Na2CeN2 (space group P-3m1) was studied in r2SCANh, where its computed energy gap equals 2.41 eV.
HfSc2Ga4 (space group Immm) (on the lattice of HfTi2Ga4) was studied in HSE06 hybrid DFT, where its computed energy gap equals 0.00 eV.
Within HSE06 hybrid DFT, Au4Si (space group I4/m) is found to have a computed energy gap of 0.00 eV.
Ag4WO5 (space group I4/m) was studied in HSE06 hybrid DFT, where its computed energy gap equals 0.81 eV.
As measured, Ba2BiTaO6 (R-3) has a band gap of 3.2 eV (film, 40 nm, optical absorption). Ba2BiTaO6 (space group R-3) (at 4 GPa) was studied in HSE06 hybrid DFT, where its computed energy gap equals 3.51 eV.
VRe8 (space group I4/mmm) was studied in HSE06 hybrid DFT, where its computed energy gap equals 0.00 eV.
Ru3Ni5 (space group Cmmm) (on the lattice of Fe3Ni5) was studied in PBEsol+DMFT, where its computed energy gap equals 0.00 eV.
In the lab, unstrained NbCo2 (MgCu2 type, Fd-3m) shows a band gap of 0 eV (a metal, no gap). NbCo2 (space group P63/mmc) (-4.5% biaxial strain in the (10-10) plane) was studied in HSE06 hybrid DFT (remark: doubtful: the cell isn't fully relaxed), where its computed energy gap equals 0.00 eV.